HSE06 run on tetragonal As1 Se1 U1 [I4/mmm] finished: volume = 23.0 Å³ per atom; vs lab value: As1 Se1 U1 (P4/nmm): volume 22.11 Å³/atom (diffraction)
MACE-MPA-0 (machine-learned potential) run on rhombohedral C3 Hf2 O1 Zr2 [R-3m] finished: volume = 12.6 Å³ per atom
HSE06 run on trigonal Be1 Cd5 S2 Te4 [P3m1] finished: volume = 29.8 Å³ per atom
PBEsol run on tetragonal O3 Sn1 Ti1 [I4/m] finished: volume = 14.1 Å³ per atom
PBEsol run on cubic Mo1 Pt3 [Pm-3m] finished: volume = 15.1 Å³ per atom
PBEsol run on trigonal Ge2 Si1 Sn3 [P3m1], +1.5% equibiaxial strain in (0001) finished: volume = 28.7 Å³ per atom
PET-MAD-S 1.6 (machine-learned potential) run on Zr2NiSi [Pmmn] finished: volume = 17.5 Å³ per atom
SOGGA11 run on cubic Laves phase NpRu2 finished: volume = 16.3 Å³ per atom; vs lab value: volume 17.20 Å³/atom (diffraction)